Calculated properties

We ran r2SCANh on Cd₄SSe₃ [Pm] (+0.8% biaxial strain in the (001) plane) and found that its computed band gap Eg is 1.66 eV.
When Au3TeSe3Br [R3m] is calculated with r2SCAN, the ρ_calc is 7.576 g/cm³, the mean nearest-neighbour distance is 2.521 angstrom, the a-axis lattice constant is 8.170 angstrom and the mean nearest-neighbour (NN) distance of gold for a coordination number of 4 is 2.750 angstrom.
When SrAg₂Ga₂ [I4/mmm] is calculated with r2SCAN, the cell volume per atom is 21.9 Å3/atom.
When Rb2HfI6 [R-3] is calculated with r2SCAN+D3(BJ), the computed smallest valence-to-conduction band gap at the same k-point is 2.550 eV.
When Ra₂ZrSnO₆ [Fm3̄m] is calculated with PET-MAD-S 1.6 (machine-learned potential), the longitudinal wave velocity of the polycrystalline aggregate is 5.630 km/s, the vt (polycrystal) is 3.279 km/s and the elastic Debye temperature θD is 436.3 K.
We ran PBEsol on Ru₂Ir₂Co [Immm] and found that its magnetic moment is 0.13 μ_B/atom.
When CoCu₂Al [Pmmm] is calculated with PBEsol, the mean density of states in a window of roughly ±0.2 eV centred on EF is 0.528 states/eV per atom, the average band velocity magnitude at EF is 3.307 10⁵ m/s, the arithmetic mean of the Voigt and Reuss shear moduli is 81.16 GPa, the VRH-averaged elastic modulus E is 211.4 GPa, the direction-averaged Drude plasma frequency is 4.367 eV and the orientationally averaged ρλ figure of merit is 12.69 10⁻¹⁶ Ω m².
When CsBrF2 [R-3m] is calculated with PBEsol, the elastic Debye temperature θD is 151.7 K.
When BAl₃P₃Sb [P3m1] is calculated with HSE06, the minimum optical phonon frequency ω_min at the Γ point (imaginary modes negative) is 56.48 cm-1.
We ran MACE-MPA-0 (machine-learned potential) on SrMgZn₂ [R3̄m] (on the lattice of SrMgCu2) (remark: without LO-TO splitting) and found that its highest Γ-point phonon frequency is 280 cm-1.
When Nb₃WS₈ [R3̄m] is calculated with LDA, the cell volume per atom is 18.0 Å3/atom.
When YGaH₆ [R3̄m] (+1% biaxial strain in the (0001) plane) is calculated with HSE06, the cell volume per atom is 8.7 Å3/atom.
When SrYAlGa₃ [R3m] is calculated with HSE06, the formation energy is -0.47 eV/atom.
When NiSi [P6₃/mmc] is calculated with PET-OMat-S (machine-learned potential), the relative energy E_rel (reference: Pnma structure) is 438.2 meV/atom.
When BTeF [P3m1] is calculated with HSE06+D3(BJ) (remark: doubtful: it includes the strain energy of another functional's geometry), the formation energy is -1.05 eV/atom.
We ran r2SCAN on Ti₂NbV₂Fe [C2/m] (-1.5% biaxial strain in the (100) plane) and found that its cell volume per atom is 14.8 Å3/atom.
When BaPb₂SnTe₄ [P2/m] is calculated with HSE06, the cell volume per atom is 36.4 Å3/atom.
When LuInSi₂O₇ [C2] is calculated with r2SCAN, the average electron effective mass is 0.46 mₑ.
When Ge₂STeSe₂ [Cm] is calculated with LDA (remark: doubtful: it includes the strain energy of another functional's geometry), the Ge₂SSe₃–Ge₂STe₃ mixing energy (Cm endmembers as reference) is 9.640 meV/atom.
We ran r2SCAN on Pb₄Cd₂Se₅Te [P3̄m1] and found that its a-axis lattice constant is 4.297 angstrom, its c-axis lattice parameter is 21.05 angstrom, its ρ_calc is 7.776 g/cm³ and its mean nearest-neighbour distance is 3.013 angstrom.
When CuAu-ordered CuInSe₂ is calculated with r2SCAN (remark: without LO-TO splitting), the highest Γ-point phonon frequency is 208 cm-1. When CuInSe2 (I-42d) is measured, the highest zone-centre phonon is 212 cm⁻¹ (unpolarised far-infrared reflectivity).
We ran r2SCAN on CoCuAl₂ [P4/mmm] and found that its in-plane ρ0 × λ (⊥ c) is 7.834 10⁻¹⁶ Ω m² and its c-axis resistivity–mean free path product is 13.69 10⁻¹⁶ Ω m².
We ran PBEsol on Cs₂Ca₂SbAs [P4mm] and found that its direction-averaged optical dielectric constant is 6.378 and its zero-frequency electronic refractive index (directional average) is 2.525.
We ran PBEsol on CaLiAl [P6̄2m] (remark: doubtful) and found that its mean density of states in a window of roughly ±0.2 eV centred on EF is 1.021 states/eV per atom.